formula & symmetry & case & functional & computed E$_g$ [eV] & lab value \\
\hline
hexagonal Ba1 Sn5(11$\bar{2}$0) slab & P6/mmm & 5.3 Å thick film & r²SCAN & 0.0 & bulk Ba1 Sn5 (P6/mmm): band gap = 0 eV (a metal, no gap) \\
orthorhombic osmium diselenide (OsSe$_2$) & Pnnm & - & HSE06 & 1.0 & - \\